DFT results

| Formula | Symmetry | System | Theory | Remark | Result | experiment |
|---|---|---|---|---|---|---|
| cubic cesium germanium bromide | No. 221 | - | PBEsol | - | hole mass (harmonic mean over directions) 0.031 m_e | - |
| LaSc3O6 | No. 156 | on the lattice of LaY3O6 | PBEsol | doubtful | electron effective mass 1.12 electron masses | - |
| WZrS4 | No. 187 | -1.5% biaxial strain in the (0001) plane | PBE+D3(BJ) | - | lattice constant a 3.284 Å; lattice constant c 12.12 Å; density 5.917 g/cm³; mean distance to the nearest neighbour 2.474 Å; shortest distance from Zr to its first shell of neighbours 2.512 Å; longest distance from Zr to its first shell of neighbours 2.512 Å | - |
| Sc2YN3 | P-3m1 | - | PBE | - | density 4.857 g/cm³; mean distance to the nearest neighbour 2.311 Å; lattice constant a 3.290 Å; lattice constant c 8.053 Å; mean distance from the Y site to its 6 nearest neighbours 2.388 Å | - |
| niobium monosulfide (NbS) | No. 216 | - | rSCAN | - | density of states within about 0.2 eV of the Fermi level 1.208 states/eV per atom; mean Fermi velocity 4.013 10⁵ m/s | - |
| Bi2OSe2 | No. 129 | - | HSE06@PBE | - | calculated band gap 0.99 eV | - |
| MnFe2Ni3 | P4/mmm | - | LDA | - | magnetic moment 0.93 μB per atom | - |
| L12 FePd3 | - | - | r²SCAN | - | density of states within about 0.2 eV of the Fermi level 0.601 states/eV per atom; mean Fermi velocity 3.655 10⁵ m/s; spin polarisation near the Fermi level -50.77 %; largest spin moment on one atom 3.512 μB | ordered moment 2.86 μB (Cu3Au type, for Fe) |
| ordered AlP0.5Sb0.5 | No. 115 | - | PBE+D3(BJ) | without LO-TO splitting | highest zone-center phonon 394 cm⁻¹ | - |
| ceria (CeO2) | - | - | LDA | - | energy relative to the anatase structure -259.2 meV/atom | - |
| Fe6BP | C2 | - | PBE | - | volume 10.5 Å³ per atom | - |
| Li2RhInO4 | P-3m1 | - | WC | - | calculated band gap 0.39 eV | - |
| Ti2TaNbB8 | No. 47 | - | PBEsol | - | density of states within about 0.4 eV of the Fermi level 0.248 states/eV per atom | - |
| ordered Ge0.2Si0.8C | No. 119 | +2.4% uniaxial strain along [110] | PBEsol | - | lattice constant a 3.140 Å; lattice constant c 21.84 Å; density 3.781 g/cm³; mean distance to the nearest neighbour 1.905 Å; shortest distance from Si to its first shell of neighbours 1.894 Å; longest distance from Si to its first shell of neighbours 1.903 Å | - |
| gamma-silicon nitride | No. 227 | - | PBEsol | - | density 4.019 g/cm³; mean distance to the nearest neighbour 1.805 Å; lattice constant a 7.740 Å; shortest distance from Si to another atom 1.775 Å | density 4.012 g/cm³ (γ (cubic spinel), polycrystal), a = 7.734 Å (γ (cubic spinel), synchrotron radiation) |
| MnPd | C2/m | - | PBEsol | - | density of states within about 0.4 eV of the Fermi level 0.738 states/eV per atom; largest spin moment on one atom 3.538 μB | MnPd (P4/mmm): ordered moment 4.4 μB (for Mn, neutron diffraction) |
| PtTi2 | No. 71 | - | PET-MAD-S 1.6 (machine-learned potential) | - | volume 16.6 Å³ per atom | - |
| hexagonal zinc metatitanate | - | - | r²SCAN | doubtful | electron effective mass 3.41 electron masses | - |
| lanthanum dititanate (La2Ti2O7) | No. 36 | +3% biaxial strain in the (001) plane, other dimensions held | PBEsol | - | energy relative to the unstrained cell 22.49 meV/atom; mean in-plane stress, positive in tension 8.971 GPa | - |
| Co2Cu3 | R-3m | - | SevenNet-l3i5 (machine-learned potential) | - | bulk modulus 184 GPa | - |
| BaSrHf2O6 | No. 123 | at 3 GPa | WC | - | calculated band gap 3.58 eV | - |
| magnesium orthosilicate (Mg2SiO4) | No. 164 | -1.5% biaxial strain in the (10-10) plane | rigid-ion Morse (force field) | - | lowest optical phonon at the zone centre (negative if imaginary) 115.1 cm⁻¹ | - |
| Sn3S2Se | No. 164 | - | PBEsol | - | volume 24.4 Å³ per atom | - |
| Mg2GeSiO6 | No. 146 | - | MACE-MPA-0 (machine-learned potential) | without LO-TO splitting | highest zone-center phonon 712 cm⁻¹ | - |
| Cs3ZnCl5 | No. 140 | +1.5% uniaxial strain along [100] | PBEsol | - | lattice constant c 14.27 Å; density 3.540 g/cm³; mean distance to the nearest neighbour 2.782 Å; shortest distance from Cs to its first shell of neighbours 3.387 Å; longest distance from Cs to its first shell of neighbours 3.826 Å; mean transverse strain -0.437 % | unstrained Cs3ZnCl5 (I4/mcm): a = 9.242, c = 14.493 Å (292 K, diffraction) |
| MoWSSe3 | No. 156 | -1.5% uniaxial strain along [0001] | rev-vdW-DF2 | - | hole mass (harmonic mean over directions) 0.850 m_e; energy relative to the unstrained cell 0.906 meV/atom; uniaxial stress, positive in tension -0.857 GPa | - |
| ordered RuGe0.5Si0.5 | No. 4 | +0.75% uniaxial strain along [010] | PET-OMat-S (machine-learned potential) | - | energy relative to the unstrained cell 0.295 meV/atom; uniaxial stress, positive in tension 0.932 GPa | - |
| TaMoS2Se2 | - | sheet | SCAN | - | work function 5.20 eV | - |
| Mg3CdZn2O6 | No. 156 | -2% biaxial strain in the (0001) plane | PBE | - | energy relative to the unstrained cell 6.009 meV/atom; mean in-plane stress, positive in tension -3.725 GPa | - |
| zinc-blende mercury selenide | - | -1.2% biaxial strain in the (111) plane | LDA | without LO-TO splitting | highest zone-center phonon 142 cm⁻¹ | unstrained HgSe (F-43m): highest zone-centre phonon 133 cm⁻¹ (90 K, Raman scattering) |
| In3GaAl2Sb6 | P-4m2 | +2% biaxial strain in the (001) plane | PBEsol | - | volume 32.3 Å³ per atom | - |
| KAlGeO4 | No. 159 | - | r²SCAN | - | volume 15.4 Å³ per atom | - |